Computed values

* Li2O (Fm-3m): optB88-vdW rigidity modulus μ of the isotropic aggregate 72.3 GPa, Young's modulus (isotropic average) 168 GPa, orientation-averaged Poisson's ratio 0.162, elastic constant C11 208 GPa, elastic constant C12 20.1 GPa, elastic constant C13 20.1 GPa; vs experimental value: Young's modulus 140 GPa (ceramic), C11 202 GPa (300 K, inelastic neutron scattering), C12 21.5 GPa (300 K, inelastic neutron scattering)
* cubic BaF2: BEEF-vdW rigidity modulus μ of the isotropic aggregate 22.8 GPa, Young's modulus (isotropic average) 59.2 GPa, orientation-averaged Poisson's ratio 0.298, elastic constant C11 81.7 GPa, elastic constant C12 32.3 GPa, elastic constant C13 32.3 GPa; vs experimental value: shear modulus 25 GPa (cubic, polycrystal, 293 K), Young's modulus 65 GPa, Poisson's ratio 0.309 (298 K, adiabatic, Hill average of single-crystal elastic constants, ultrasonic), C11 91.99 GPa (single crystal, 298 K), C12 41.57 GPa (single crystal, 298 K)